monoclinic LaCu$_{2}$O$_{4}$ (space group C2/c) / r²SCAN+U / atomic volume 12.1 Å3/atom
rhombohedral Ta$_{3}$Hg$_{2}$C$_{2}$ (space group R$\bar{3}$m) / DFT (r2SCAN) / atomic volume 15.1 Å3/atom
monoclinic Cs$_{2}$GeTe$_{2}$S (space group C2/m) / DFT (r2SCAN) / atomic volume 43.6 Å3/atom
orthorhombic LaAsS (space group Pnma) / r²SCAN+rVV10 / atomic volume 23.9 Å3/atom
hexagonal BaPdCu (space group P6$_{3}$/mmc) / r²SCAN+rVV10 / atomic volume 24.5 Å3/atom
triclinic VSi$_{2}$O$_{6}$ (space group P$\bar{1}$) / r²SCAN+U / atomic volume 12.4 Å3/atom
orthorhombic Ca$_{3}$HfZn$_{10}$ (space group Immm) / DFT (r2SCAN) / atomic volume 18.9 Å3/atom
tetragonal Ag$_{2}$MgGeSe$_{4}$ (space group I$\bar{4}$) / HSEsol / atomic volume 25.1 Å3/atom
MnPd7 (space group Fm-3m) / DFT (r2SCAN) / atomic volume 14.9 Å3/atom
monoclinic LiSrGaN$_{2}$ (space group C2/m) / DFT (r2SCAN) / atomic volume 13.0 Å3/atom [experiment: volume 13.00 Å³/atom (diffraction)]
monoclinic MnAl$_{2}$ (space group C2/c), non-spin-polarized / DFT (r2SCAN) / atomic volume 13.0 Å3/atom
hexagonal BaNb$_{16}$V$_{9}$Cr$_{12}$Si$_{8}$ (space group P$\bar{6}$m2) / DFT (r2SCAN) / atomic volume 15.4 Å3/atom